crystal	space group	system	theory	remark	highest phonon wavenumber at q = 0 (without LO–TO splitting) [cm^-1]	expt.
OsSi4P4	P1, #1	uniaxially strained by -3% along [010]	PBEsol	without LO-TO splitting	533	-
AlBP2	P3m1, #156	6 GPa	r²SCAN	without LO-TO splitting	730	-
PdMgO3	R-3, #148	-	r²SCAN	without LO-TO splitting	659	-
K4IClBr2	I-4	+0.75% biaxial strain in the (001) plane	PBEsol	without LO-TO splitting	146	-
Al2GaInSb4	I-4, #82	-	r²SCAN	without LO-TO splitting	321	-
Zn3Cd2Se4Te	R3m, #160	in the Mg2Zn3Se4Te lattice	PBEsol	without LO-TO splitting	235	-
GeSi5	C2/m, #12	in the SnSi5 lattice	PBEsol	without LO-TO splitting	457	-
Zn2CdMg2O5	Imm2, #44	-	PET-OMat-S (machine-learned potential)	without LO-TO splitting	599	-
AuAgZn8	P2/m, #10	-	r²SCAN	without LO-TO splitting	206	-
MoKCs2BrF5	I4mm, #107	biaxially strained by +1.5% in the (001) plane	r²SCAN	without LO-TO splitting	475	-
PbSrF4	R-3m, #166	-	r²SCAN	without LO-TO splitting	311	-
D022 Al3Nb	I4/mmm, #139	-	r²SCAN	without LO-TO splitting	367	-
AlGa3N3Sb	Cm, #8	-	PBEsol	without LO-TO splitting	601	-
Cs2H2S	I4/mmm	-	PET-OMAD-S (machine-learned potential)	without LO-TO splitting	4087	-
stannite SnCdCu2Se4	I-42m, #121	-	PET-MAD-S 1.6 (machine-learned potential)	without LO-TO splitting	217	-
LaTaO4	I41/a	at 1.5 GPa	r2SCAN+D3(BJ)-ATM	without LO-TO splitting	831	LaTaO4 (P21/c) at ambient pressure: highest zone-centre phonon 832 cm⁻¹ (polycrystal, 97.5% dense, infrared reflectivity fit)
GaZnCd4	P4/mmm, #123	-	PBEsol	without LO-TO splitting	142	-
Ti2Au	I4/mmm	-	AM05	without LO-TO splitting	308	-
Cs2SeI4	I4/mmm	+1.2% biaxial strain in the (001) plane	PBEsol	without LO-TO splitting	151	-
CdHg3SeTe3	Pmm2, #25	-	r²SCAN	without LO-TO splitting	156	-
CdRb2GeSe4	I-42m, #121	in the K2CdGeSe4 lattice	r²SCAN	without LO-TO splitting	276	-
Mo2W	P-1, #2	biaxially strained by -1.5% in the (010) plane	PET-MAD-S 1.6 (machine-learned potential)	without LO-TO splitting	230	-
NbLaBa2O6	C2/m, #12	uniaxially strained by -1% along [100]	PBEsol	without LO-TO splitting	754	-
Bi2Sb2STe5	R3m, #160	-	rVV10	without LO-TO splitting	190	-
Ca2ZnNi2	Immm	-	HSE06	without LO-TO splitting	209	-
rock-salt GaTe	Fm-3m	+2.25% biaxial strain in the (001) plane, other dimensions held	optB88-vdW	without LO-TO splitting	81	unstrained GaTe (monoclinic layered, C2/m): highest zone-centre phonon 283 cm⁻¹ (single crystal, 300 K, micro-Raman)
Bi4PtPd3Sc4	P-43m, #215	in the Gd4Pd3PtBi4 lattice	PET-OMat-S (machine-learned potential)	without LO-TO splitting	177	-
ZnCd4S2Se3	R3m	+2% biaxial strain in the (0001) plane, other dimensions held	r²SCAN	without LO-TO splitting	284	-
Al2Ga2N3Sb	C2, #5	-	HSE06	without LO-TO splitting	628	-
Nb3LiO8	Cm, #8	-	PBEsol	without LO-TO splitting	947	-
GaRu2Nb	Fm-3m, #225	in the VRu2Ga lattice	HISS	without LO-TO splitting	307	-
TiZrSr2O6	C2/m, #12	+1.6% (001) biaxial strain, out-of-plane dimension fixed	PBEsol	without LO-TO splitting	773	-